DFT results

compound  space group  case  experimental value  method  remark  result
tetragonal Ag1 I1 K2 O1  P4/mmm  -  -  DFT-HSE06  -  computed lowest direct band-gap energy E$_{dir}$ 3.464 eV
InAl2PAs2  P3m1  +2% uniaxial strain along [0001]  -  DFT-PBEsol  -  lowest optical phonon frequency at Γ (imaginary shown as negative) 48.95 cm⁻¹; orientation-averaged phonon thermal conductivity at 300 K 17.18 W m-1 K-1; basal-plane (⊥ c) lattice thermal conductivity at T = 300 K 20.00 W m-1 K-1; lattice thermal conductivity in the c direction at 300 K 11.54 W m-1 K-1; orientation-averaged phonon thermal conductivity at 300 K for isotopically pure material 17.19 W m-1 K-1
zinc blende cadmium selenide  -  uniaxial strain ∥ [110]: -3%  -  optB86b-vdW  -  lowest optical phonon frequency at Γ (imaginary shown as negative) 162.8 cm⁻¹
tetragonal barium metaplumbate  -  -  -  DFT-r2SCAN  -  highest Gamma-point phonon wavenumber of the calculated cell 620.9 cm⁻¹
rhombohedral Ga1 In1 N4 Y2  R3m  -  -  DFT-PBEsol  -  harmonic average of the effective mass of holes over crystal directions 0.383 m0; arithmetic mean of the Voigt and Reuss shear moduli 34.69 GPa; modulus of elasticity (Hill average) 95.38 GPa; elastic constant C$_{11}$ 193.4 GPa; elastic constant C$_{12}$ 93.94 GPa
Hf3N4  Fd-3m  -  Hf3N4 (I-43d): volume 10.75 Å³/atom (diffraction)  PET-OMat-S+D3(BJ) (machine-learned potential)  -  atomic volume 13.1 Å3/atom
hexagonal chromium diphosphide  P6$_3$/mmc  -  -  PET-OMat-S (machine-learned potential)  without LO-TO splitting  highest phonon wavenumber at q = 0 (without LO–TO splitting) 550 cm⁻¹
c-zirconium(IV) nitride  I-43d  (001)-plane biaxial strain: +1%  -  DFT-PBEsol  without LO-TO splitting  highest phonon wavenumber at q = 0 (without LO–TO splitting) 647 cm⁻¹
hexagonal Ag1 Bi1 Cd1  P6$_3$mc  -  -  DFT-r2SCAN  -  lowest optical phonon frequency at Γ (imaginary shown as negative) 35.17 cm⁻¹
In5Al3P8  Cm  -  -  MACE-MPA-0 (machine-learned potential)  -  E$_f$ -0.37 eV per atom
CaGa2Te4  Cccm  -  -  TASK  -  harmonic average of the effective mass of holes over crystal directions 0.478 m0
rhombohedral Cs1 Sb1 Te2  R3m  -  -  DFT-PBEsol  doubtful  orientationally averaged electronic relative permittivity ε$_r$,∞ 13.01; mean long-wavelength refractive index 3.607
L12 Mn$_3$Ge  Pm-3m  -  -  MS-PBEl  doubtful  E$_f$ -0.12 eV per atom
tetragonal Cd1 Cl2 F2 Rb2  I4/mmm  -  -  PET-MAD-S 1.6+D3(BJ) (machine-learned potential)  -  arithmetic mean of the Voigt and Reuss shear moduli 15.71 GPa; modulus of elasticity (Hill average) 40.49 GPa; elastic constant C$_{11}$ 66.52 GPa; elastic constant C$_{12}$ 29.15 GPa; elastic constant C$_{13}$ 12.83 GPa; elastic constant C$_{33}$ 51.54 GPa
orthorhombic Hf1 N3 Ti2  Immm  constrained to the Ti$_2$NbN$_3$ lattice  -  DFT-PBEsol  -  DOS near E$_F$ (about ±0.2 eV) 0.383 states/eV per atom; ħω_p (directional average) 7.360 eV; directionally averaged resistivity–mean free path product 7.008 10⁻¹⁶ Ω m²
cubic Al1 Cu4 Hf1  F-43m  -  -  DFT-PBEsol  -  bulk modulus 156 GPa
triclinic Ag1 As2 F12  P-1  -  -  rVV10  -  DOS near E$_F$ (about ±0.4 eV) 0.225 states/eV per atom; arithmetic mean of the Voigt and Reuss shear moduli 8.37 GPa; modulus of elasticity (Hill average) 21.96 GPa; highest Gamma-point phonon wavenumber of the calculated cell 694.3 cm⁻¹; Voigt-Reuss-Hill Poisson ratio ν$_{VRH}$ 0.312
tetragonal Cd1 Mn2 Si1  P4/mmm  -  -  DFT-r2SCAN  -  magnetization M 1.41 μB per atom
monoclinic Ge1 Pb1 S6 Se2 Zr2  Cm  (100)-plane biaxial strain: +0.5%  -  r2SCAN+D3(BJ)  -  lowest optical phonon frequency at Γ (imaginary shown as negative) 30.60 cm⁻¹
monoclinic Lu2 P2 Pd1 Pt1  Cm  -  -  DFT-HSE06  -  computed band gap 0.00 eV
rhombohedral N2 Sn1 Y1  R-3m  -  -  PET-OMat-S (machine-learned potential)  without LO-TO splitting  highest phonon wavenumber at q = 0 (without LO–TO splitting) 449 cm⁻¹
cubic Au1 Pt7  Fm-3m  -  -  PET-OMat-S (machine-learned potential)  without LO-TO splitting  highest phonon wavenumber at q = 0 (without LO–TO splitting) 187 cm⁻¹
orthorhombic Al1 Ca2 Si3  Imm2  -  -  DFT-r2SCAN  -  intrinsic resistivity at 300 K 34.1 uOhm cm
half-Heusler NbIrSn  -  -  -  optB86b-vdW  -  computed band gap 0.64 eV
rhombohedral C4 Hf1 Si3  R3m  -  -  PET-OMAD-S (machine-learned potential)  -  atomic volume 11.7 Å3/atom
tetragonal Cu2 Hf1 Zn1  P4/mmm  -  -  OFR2  doubtful  Fermi velocity averaged over the Fermi surface 4.175 10⁵ m/s
CdI2-type silicon disulfide  -  uniaxial strain ∥ [11-20]: -0.5%  -  HSE06+D3  -  computed band gap 2.22 eV
trigonal C1 N5 V6  P-3m1  -  -  DFT (LDA)  -  DOS near E$_F$ (about ±0.4 eV) 0.756 states/eV per atom
orthorhombic Al1 Co1 Cu1 Ti1  Pmm2  -  -  PET-OMat-S (machine-learned potential)  -  E$_f$ -0.21 eV per atom
CaSnO2S  P4mm  -  -  DFT-PBEsol  -  computed band gap 0.64 eV
orthorhombic Mo1 Ta8 W3  Immm  -  -  DFT-PBEsol  -  DOS near E$_F$ (about ±0.4 eV) 0.941 states/eV per atom; arithmetic mean of the Voigt and Reuss shear moduli 72.98 GPa; modulus of elasticity (Hill average) 198.7 GPa; highest Gamma-point phonon wavenumber of the calculated cell 215.8 cm⁻¹; enthalpy of mixing ΔH$_{mix}$ from the Fm-3m end members WMo$_3$ and WTa$_3$ -41.74 meV per atom; Voigt-Reuss-Hill Poisson ratio ν$_{VRH}$ 0.361
trigonal Al1 P1 Pb1  P3m1  -  -  WC  -  computed band gap 0.00 eV